Calculated properties

Task: estimate the LDA result for Se replacing F (Se_F) in ordered Ba₀.₅Ca₀.₅FCl (space group P4mm) (1 in 8).
Answer: unit-cell edge length a 4.272 Å, c lattice constant 6.772 Å, average of the 10 shortest interatomic distances from the doping site 3.116 Å and relative change in mean atomic volume 9.265 %

Task: estimate the r2SCAN result for Sb replacing Nb (Sb_Nb) (site 3 of 3) in Nb₃MoN₄ (space group Pmm2) (16.7% Sb).
Answer: unit-cell edge length a 2.935 Å, b-axis lattice constant 5.899 Å, c lattice constant 5.120 Å, average of the 6 shortest interatomic distances from the doping site 2.403 Å and relative change in mean atomic volume 3.929 %

Task: estimate the PBEsol result for As substituting for Se in wurtzite ZnSe (space group P63mc) (25% As).
Answer: unit-cell edge length a 3.927 Å, c lattice constant 6.652 Å, average of the 4 shortest interatomic distances from the doping site 2.452 Å and relative change in mean atomic volume -0.706 %

When ScNi2 (Fd-3m) is measured, a = 6.906 Å (diffraction).
Task: estimate the PBE result for ScNi2 (space group Fd-3m).
Answer: unit-cell edge length a 6.913 Å

Task: estimate the PBE result for iron palladium (FePd) (space group R-3m).
Answer: unit-cell edge length a 2.718 Å and c lattice constant 13.06 Å

Q: What does PBEsol give for Se replacing P (Se_P) (next to 3 Ga and 1 In) in InGa₂P₂As (space group P3m1) (1 in 8)?
A: The unit-cell edge length a is 4.046 Å, the c lattice constant is 9.836 Å, the average of the 4 shortest interatomic distances from the doping site is 2.631 Å and the relative change in mean atomic volume is 2.382 %.

Q: What does PBEsol give for ordered Hf₀.₅Zr₀.₅SiO₄ (space group I-4m2)?
A: The unit-cell edge length a is 6.599 Å and the c lattice constant is 5.971 Å.

Q: What does PBEsol give for zirconium disulfide (ZrS₂) (space group P2₁/c)?
A: The unit-cell edge length a is 6.045 Å, the b-axis lattice constant is 6.342 Å and the c lattice constant is 6.303 Å.

Q: What does PBEsol give for GeSi₂N₄ (space group P2₁/m)?
A: The unit-cell edge length a is 7.766 Å, the b-axis lattice constant is 2.976 Å, the c lattice constant is 7.805 Å, the density is 3.916 g/cm3, the mean nearest-neighbor separation is 1.754 Å and the β angle of the conventional unit cell is 119.6 °.

As measured, AgY (Pm-3m) has a = 3.62 Å (CsCl type, 298 K).
Q: What does r2SCAN give for B2 AgY?
A: The unit-cell edge length a is 3.628 Å, the density is 6.845 g/cm3, the mean nearest-neighbor separation is 3.142 Å and the minimum atomic pair distance r_min is 3.142 Å.

Q: What does PBE give for Be substituting for B (3-fold site) in B3N2As (space group Cm) (1 in 18)?
A: The unit-cell edge length a is 4.745 Å, the b-axis lattice constant is 8.279 Å, the c lattice constant is 3.461 Å, the average of the 2 shortest interatomic distances from the doping site is 1.619 Å and the relative change in mean atomic volume is 0.136 %.

Task: estimate the PBE result for Zr₂Co₂BiSb (space group R3m).
Answer: unit-cell edge length a 4.352 Å and c lattice constant 21.38 Å

Task: estimate the PBEsol result for Al replacing Si (Al_Si) in ordered Ge₁.₅Si₁.₅N₄ (space group P-6) (1 in 6).
Answer: unit-cell edge length a 7.873 Å, c lattice constant 3.007 Å, average of the 4 shortest interatomic distances from the doping site 1.842 Å and relative change in mean atomic volume 1.801 %

Task: estimate the r2SCAN result for N replacing C (N_C) (next to 1 Mo and 3 Si) in MoSiC₂ (space group P6₃mc) (25% N).
Answer: unit-cell edge length a 3.011 Å, c lattice constant 11.46 Å, average of the 4 shortest interatomic distances from the doping site 1.941 Å and relative change in mean atomic volume -3.336 %

Task: estimate the PBE result for TaSi4C5 (space group P3m1).
Answer: unit-cell edge length a 3.152 Å and c lattice constant 13.14 Å

Q: What does PBE give for Sn substituting for Sc in YSc2InN4 (space group I4/mmm) (1 in 8)?
A: The unit-cell edge length a is 4.706 Å, the c lattice constant is 9.288 Å, the average of the 6 shortest interatomic distances from the doping site is 2.328 Å and the relative change in mean atomic volume is 0.431 %.